DFT results

Compound & System & Functional & Calculated direct band gap [eV] & measured \\
\hline
tetragonal lead(II) oxide & -0.8% uniaxial strain along [100] & CAM-B3LYP & 5.915 & unstrained PbO (P4/nmm): smallest direct gap = 2.84 eV (300 K, optical absorption) \\